First-principles data

Pb2STe, sheet / DFT-LDA / calculated VBM–CBM gap 1.08 eV
Ru-Pt-Al compound Ru2PtAl3, thin film exposing the (101) face, about 11 Å thick ({310} on the underlying cubic axes) / r2SCAN meta-GGA / work function 3.89 eV
PtTa2S4Se2, sheet / DFT (PBEsol) / density of electronic states g(E) within roughly 0.4 eV on either side of the Fermi level 0.147 states/eV per atom
Yb-Pd-Pb compound YbPdPb (P-62m, no. 189) / DFT (PBEsol) / cell volume per atom 22.1 Å^3/atom
Rh-Pt compound Rh7Pt5 (C2/m, no. 12), Au-for-Pt substitution (Au_Pt) (next to 3 Pt and 9 Rh), 10% Au / DFT (PBEsol) / density of electronic states g(E) within roughly 0.4 eV on either side of the Fermi level 1.541 states/eV per atom
A15 triniobium aluminide (Pm-3n, no. 223), Re-for-Nb substitution (Re_Nb), 1 in 24 / DFT (PBEsol) / density of electronic states g(E) within roughly 0.4 eV on either side of the Fermi level 1.190 states/eV per atom
lanthanum iron silicide (LaFe2Si) (R3m, no. 160), neutral Si-on-Fe antisite (Si_Fe) (site 1 of 2), 32-atom cell, from the pure elements / r²SCAN+rVV10 / defect formation enthalpy ΔHf -1.22 eV
scandium selenide (Sc3Se) (I-4, no. 82), (100) slab, 11.0 Å film / HSE06 hybrid DFT / calculated VBM–CBM gap 0.00 eV
Ba4SrCa2 (R-3m) / r²SCAN+SOC (remark: doubtful: it includes the strain energy of another functional's geometry) / heat of formation 0.01 eV per atom
Ti-Ta-Nb-Ir compound TiTaNbIr (F-43m, no. 216), (110) slab, 11.2 Å film / HSE06 hybrid DFT (remark: doubtful: it includes the strain energy of another functional's geometry) / specific surface energy 2.56 J/m²
Zr-Ag compound Zr3Ag5 (P4/mmm, no. 123), (110) slab, 11.8 Å film / PET-MAD-S 1.6 (machine-learned potential) / specific surface energy 1.28 J/m²
beta-tin nitride (P6_3/m, no. 176) / HSE06 hybrid DFT / calculated VBM–CBM gap 1.49 eV [measured: Sn3N4 (Fd-3m): band gap = 1.6 eV (powder, soft X-ray absorption and emission spectroscopy)]
titanium selenide (Ti2Se3) (R-3c, no. 167) / SCAN+rVV10 (remark: doubtful: it includes the strain energy of another functional's geometry) / heat of formation -1.27 eV per atom
Ni-Ru compound Ni7Ru (P-6m2, no. 187) / MACE-MPA-0 (machine-learned potential) / heat of formation 0.07 eV per atom
Ge4Bi3InTe10 (Pm, no. 6), neutral Ge vacancy defect (Vac_Ge) (site 2 of 4), 36-atom cell, from the pure elements / rVV10 / defect formation enthalpy ΔHf 1.14 eV
ordered Hf0.5Ti0.5Ni (010) (P2_1/m, no. 11), 5.9 Å film / r2SCAN meta-GGA / mean nearest-neighbour distance 2.457 angstrom / geometric slab thickness excluding atomic radii 4.039 angstrom / minimum interatomic distance 2.399 angstrom